Calculations on tetragonal NbRh3Ga2 intermetallic (P4/mmm, no. 123) with r²SCAN yield a shear modulus of 104 GPa, an elastic modulus of 270 GPa, a Poisson's ratio σ of 0.30, a crystallographic density Dx of 10.5 g cm⁻³, a bulk modulus of 226 GPa and a universal anisotropy index (5G_V/GR + KV/KR − 6) of 0.12.

Calculations on monoclinic silver iridium oxide (Ag2Ir3O8) (C2/m, no. 12) with r²SCAN yield a shear modulus of 24.9 GPa, an elastic modulus of 67.9 GPa, a Poisson's ratio σ of 0.37, a crystallographic density Dx of 8.98 g cm⁻³, a bulk modulus of 49.5 GPa and a universal anisotropy index (5G_V/GR + KV/KR − 6) of 14.

Calculations on tetragonal lanthanum aluminum silicide (LaAlSi) (I-4m2, no. 119) with r²SCAN yield a shear modulus of 58.4 GPa, an elastic modulus of 141 GPa, a Poisson's ratio σ of 0.21, a crystallographic density Dx of 4.66 g cm⁻³, a bulk modulus of 80.1 GPa and a universal anisotropy index (5G_V/GR + KV/KR − 6) of 0.32.

With r²SCAN, we obtain for half-Heusler HfIrAs a shear modulus of 65.7 GPa, an elastic modulus of 175 GPa, a Poisson's ratio σ of 0.33, a crystallographic density Dx of 13.1 g cm⁻³, a bulk modulus of 175 GPa and a universal anisotropy index (5G_V/GR + KV/KR − 6) of 0.17.

With r2SCAN+rVV10, we obtain for BaSrS2 (P4/nmm) a shear modulus of 29.9 GPa, an elastic modulus of 74.8 GPa, a Poisson's ratio σ of 0.25, a crystallographic density Dx of 3.99 g cm⁻³, a bulk modulus of 49.6 GPa and a universal anisotropy index (5G_V/GR + KV/KR − 6) of 0.81.

With r²SCAN, we obtain for orthorhombic Hf2Ni2Cu intermetallic (Immm, no. 71) a shear modulus of 56.9 GPa, an elastic modulus of 153 GPa, a Poisson's ratio σ of 0.35, a crystallographic density Dx of 11.9 g cm⁻³, a bulk modulus of 166 GPa and a universal anisotropy index (5G_V/GR + KV/KR − 6) of 0.46.

With r²SCAN, we obtain for monoclinic yttrium scandium zirconium nitride (Y2ScZr3N6) (C2/m, no. 12) a shear modulus of 159 GPa, an elastic modulus of 385 GPa, a Poisson's ratio σ of 0.21, a crystallographic density Dx of 6.33 g cm⁻³, a bulk modulus of 221 GPa and a universal anisotropy index (5G_V/GR + KV/KR − 6) of 0.03.

With r²SCAN, we obtain for orthorhombic barium aluminum fluoride (Ba3Al2F12) (Pnnm, no. 58) a shear modulus of 33.9 GPa, an elastic modulus of 86.7 GPa, a Poisson's ratio σ of 0.28, a crystallographic density Dx of 4.83 g cm⁻³, a bulk modulus of 65.6 GPa and a universal anisotropy index (5G_V/GR + KV/KR − 6) of 0.20.

With r²SCAN, we obtain for cubic Ti6AuZn intermetallic (Pm-3, no. 200) a shear modulus of 68.4 GPa, an elastic modulus of 174 GPa, a Poisson's ratio σ of 0.27, a crystallographic density Dx of 7.00 g cm⁻³, a bulk modulus of 129 GPa and a universal anisotropy index (5G_V/GR + KV/KR − 6) of 0.06.

With r²SCAN, we obtain for monoclinic Ca3Si2As4 (P2_1/c, no. 14) a shear modulus of 39.5 GPa, an elastic modulus of 95.4 GPa, a Poisson's ratio σ of 0.21, a crystallographic density Dx of 3.69 g cm⁻³, a bulk modulus of 54.3 GPa and a universal anisotropy index (5G_V/GR + KV/KR − 6) of 0.27.

With r²SCAN, we obtain for hexagonal ordered ZrZnGa0.5Al0.5 (P-6m2, no. 187) a shear modulus of 86.0 GPa, an elastic modulus of 208 GPa, a Poisson's ratio σ of 0.21, a crystallographic density Dx of 6.58 g cm⁻³, a bulk modulus of 118 GPa and a universal anisotropy index (5G_V/GR + KV/KR − 6) of 0.30.

With r²SCAN, we obtain for monoclinic Rb3PuO4(OH)2·H2O (P2_1/c, no. 14) a shear modulus of 11.0 GPa, an elastic modulus of 29.2 GPa, a Poisson's ratio σ of 0.33, a crystallographic density Dx of 4.71 g cm⁻³, a bulk modulus of 28.4 GPa and a universal anisotropy index (5G_V/GR + KV/KR − 6) of 0.21.

Calculations on orthorhombic Hf2Zr6Co3Au intermetallic (C222, no. 21) with r²SCAN yield a shear modulus of 24.1 GPa, an elastic modulus of 67.5 GPa, a Poisson's ratio σ of 0.40, a crystallographic density Dx of 9.27 g cm⁻³, a bulk modulus of 106 GPa and a universal anisotropy index (5G_V/GR + KV/KR − 6) of 1.8.

With r2SCAN+rVV10, we obtain for triclinic C18H18N4NiO6 (P-1, no. 2) a shear modulus of 8.7 GPa, an elastic modulus of 23.2 GPa, a Poisson's ratio σ of 0.33, a crystallographic density Dx of 1.71 g cm⁻³, a bulk modulus of 20.1 GPa and a universal anisotropy index (5G_V/GR + KV/KR − 6) of 4.9.

Calculations on Ta3Ge2 (P4/mbm) with r²SCAN yield a shear modulus of 97.0 GPa, an elastic modulus of 251 GPa, a Poisson's ratio σ of 0.30, a crystallographic density Dx of 13.9 g cm⁻³, a bulk modulus of 204 GPa and a universal anisotropy index (5G_V/GR + KV/KR − 6) of 0.33.

Calculations on orthorhombic Au2Sb2Te (Cmc2_1, no. 36) with r2SCAN+rVV10 yield a shear modulus of 14.0 GPa, an elastic modulus of 39.5 GPa, a Poisson's ratio σ of 0.41, a crystallographic density Dx of 10 g cm⁻³, a bulk modulus of 73.4 GPa and a universal anisotropy index (5G_V/GR + KV/KR − 6) of 0.75.

With r²SCAN, we obtain for La2MgIr4Si3 (P-4m2) a shear modulus of 48.4 GPa, an elastic modulus of 132 GPa, a Poisson's ratio σ of 0.36, a crystallographic density Dx of 10.6 g cm⁻³, a bulk modulus of 158 GPa and a universal anisotropy index (5G_V/GR + KV/KR − 6) of 1.1.

With r²SCAN, we obtain for hexagonal terbium nickel arsenide (Tb2Ni12As7) (P-6, no. 174) a shear modulus of 53.9 GPa, an elastic modulus of 145 GPa, a Poisson's ratio σ of 0.35, a crystallographic density Dx of 9.02 g cm⁻³, a bulk modulus of 160 GPa and a universal anisotropy index (5G_V/GR + KV/KR − 6) of 0.06.

Calculations on triclinic C14H8CuF4N4O4 (P-1, no. 2) with r2SCAN+rVV10 yield a shear modulus of 8.4 GPa, an elastic modulus of 21.8 GPa, a Poisson's ratio σ of 0.29, a crystallographic density Dx of 2.01 g cm⁻³, a bulk modulus of 13.5 GPa and a universal anisotropy index (5G_V/GR + KV/KR − 6) of 9.8.

Experimentally, YTiO3 (Pnma) has a bulk modulus of 163 GPa (orthorhombic perovskite (GdFeO3 type), 295 K, synchrotron powder XRD in diamond-anvil cell). With r2SCAN+U, we obtain for orthorhombic YTiO3 a shear modulus of 76.4 GPa, an elastic modulus of 202 GPa, a Poisson's ratio σ of 0.32, a crystallographic density Dx of 5.28 g cm⁻³, a bulk modulus of 185 GPa and a universal anisotropy index (5G_V/GR + KV/KR − 6) of 0.17.

Calculations on antiperovskite Ca3SbN with r²SCAN yield a shear modulus of 54.1 GPa, an elastic modulus of 126 GPa, a Poisson's ratio σ of 0.17, a crystallographic density Dx of 3.73 g cm⁻³, a bulk modulus of 62.7 GPa and a universal anisotropy index (5G_V/GR + KV/KR − 6) of 0.00.

With r²SCAN, we obtain for trigonal hafnium zirconium oxide (HfZrO) (P3m1, no. 156) a shear modulus of 104 GPa, an elastic modulus of 263 GPa, a Poisson's ratio σ of 0.26, a crystallographic density Dx of 10.1 g cm⁻³, a bulk modulus of 180 GPa and a universal anisotropy index (5G_V/GR + KV/KR − 6) of 0.32.

Calculations on tetragonal La5As4Se (I4/mmm, no. 139) with r2SCAN+rVV10 yield a shear modulus of 43.7 GPa, an elastic modulus of 109 GPa, a Poisson's ratio σ of 0.25, a crystallographic density Dx of 6.11 g cm⁻³, a bulk modulus of 73.1 GPa and a universal anisotropy index (5G_V/GR + KV/KR − 6) of 1.0.

With r2SCAN+U, we obtain for monoclinic strontium vanadium oxide (Sr2V3O9) (Cc, no. 9) a shear modulus of 39.8 GPa, an elastic modulus of 104 GPa, a Poisson's ratio σ of 0.31, a crystallographic density Dx of 4.23 g cm⁻³, a bulk modulus of 87.0 GPa and a universal anisotropy index (5G_V/GR + KV/KR − 6) of 1.1.